Simulation summary

* clinohedrite (CaZnSiO4·H2O): DFT-HSE06 theoretical min. direct gap 5.61 eV
* triclinic LiGaMo2O8 (P-1, no. 2): DFT-HSE06 theoretical min. direct gap 5.08 eV
* triclinic BiAs2S4 (P1, no. 1): DFT-HSE06 theoretical min. direct gap 1.95 eV
* rhombohedral Na2UTiO6 (R3, no. 146): DFT-HSE06 theoretical min. direct gap 4.10 eV
* Mn2Te3O8 (C2/c): r2SCANh theoretical min. direct gap 3.39 eV, ρ 5.05 g cm⁻³, energy relative to the most stable decomposition products -12 meV per atom
* CaAl2O4 (P21): DFT-HSE06 theoretical min. direct gap 6.13 eV
* monoclinic CZTS (Pc, no. 7): DFT-HSE06 theoretical min. direct gap 1.37 eV, theoretical electronic band gap Eg with SOC included 1.36 eV
* tetragonal Li2MgGeTe4 (I-42m, no. 121): DFT-HSE06 theoretical min. direct gap 1.81 eV, theoretical electronic band gap Eg with SOC included 1.40 eV
* La3YSc4O12 (Pm): DFT-HSE06 theoretical min. direct gap 5.96 eV, theoretical electronic band gap Eg with SOC included 5.93 eV, ρ 5.60 g cm⁻³, energy relative to the most stable decomposition products 16 meV per atom
* orthorhombic Si2Se (Cmcm, no. 63): r2SCANh theoretical min. direct gap 0.59 eV, theoretical electronic band gap Eg with SOC included 0.58 eV, ρ 3.18 g cm⁻³, energy relative to the most stable decomposition products 61 meV per atom
* xenotime yttrium phosphate: DFT-HSE06 theoretical min. direct gap 8.04 eV, theoretical electronic band gap Eg with SOC included 7.83 eV; vs measured: optical gap 8.55 eV (powder, 7 K, exciton peak in VUV luminescence excitation spectrum)
* monoclinic LiSrB3S6 (Cc, no. 9): DFT-HSE06 theoretical min. direct gap 3.95 eV, theoretical electronic band gap Eg with SOC included 3.87 eV